Computed values

formula & space group & system & method & result & lab value \\
\hline
Y-Mn-Ni compound YMnNi$_{4}$ & F-43m & - & DFT-r2SCAN & V/N 13.6 Å^3/atom & - \\
LiWRu2 & Fm-3m & (221) surface & DFT-r2SCAN & WF 3.93 eV & - \\
trigonal YOF & - & - & DFT-HSE06 & calculated smallest direct band-gap energy E$_{g}$,dir 6.64 eV & band gap 7.2 eV (powder) \\
potassium telluride K$_{2}$Te$_{3}$ & Pnma & - & r²SCAN+rVV10 & V/N 36.8 Å^3/atom & volume 38.32 Å³/atom (diffraction) \\
lanthanum gallium iodide La$_{3}$GaI$_{3}$ & I4$_{1}$32 & - & r²SCAN+rVV10 & magnetization M 0.00 μB per atom & - \\
AgAlTeSe(20-1) surface & Cc & - & DFT-r2SCAN & surface energy 0.36 J/m^2 & - \\
calcium aluminum silicide CaAl$_{2}$Si$_{2}$ & P-3m1 & - & DFT-r2SCAN & ρ$_{calc}$ 2.37 g/cm³; cohesive energy (E$_{coh}$) 4.08 eV atom⁻¹; total density of states (TDOS) at E$_{F}$ 0.092 per eV per atom & - \\
scandium titanium nitride ScTi$_{4}$N$_{5}$ & R-3m & - & DFT-r2SCAN & enthalpy of formation -1.99 eV atom⁻¹ & - \\